Simulation summary

| crystal | symmetry | case | method | result | expt. |
|---|---|---|---|---|---|
| CsRb2KS4 | C2, No. 5 | - | hybrid DFT (HSE06) | theoretical direct band gap 3.20 eV | - |
| Th2NiPt | Amm2, No. 38 | - | DFT (r2SCAN) | magnetization M 0.00 μB/atom | - |
| Na2LiAlF6 | P2_1/c, No. 14 | - | DFT (r2SCAN) | r2SCAN-calculated ε_inf 1.91 | - |
| VMnOs2 | Fm-3m, No. 225 | - | DFT (r2SCAN) | maximum local magnetic moment 3.41 μB; Js 0.83 T; absolute value of the spin polarization at EF 66 %; ferromagnetic stabilization energy relative to the lowest competing magnetic order 21.5 meV per magnetic atom | - |
| Mn3BiSb2 | Cmcm, No. 63 | - | DFT (r2SCAN) | V/N 22.5 Å³/atom | - |
| Na2CrO4 | Fd-3m, No. 227 | compare: structure | DFT-LDA | LDA equilibrium volume 11.66 Å³/atom; LDA formation energy -2.137 eV atom⁻¹ | Na2CrO4 (Cmcm): volume = 13.84 Å³/atom (diffraction), formation enthalpy = -1342.2 kJ/mol, or -1.9873 eV/atom (298 K) |
| Pa2OsAs | R-3m, No. 166 | - | DFT (r2SCAN) | signed distance to the hull of all other phases (positive above) 97 meV per atom; density of states at the Fermi energy 1.28 per eV per atom | - |
| LuAlO3 perovskite | - | - | r2SCAN, quasi-harmonic to first order | mean linear thermal expansion coefficient at 300 K from r2SCAN 7.1 10⁻⁶/K; average linear thermal expansion coefficient from 300 to 1000 K calculated with r2SCAN 8.7 10⁻⁶/K; r2SCAN-calculated mean Grüneisen constant at 300 K 1.52; constant-volume thermal pressure coefficient at 300 K from the r2SCAN functional 4.56 MPa/K | - |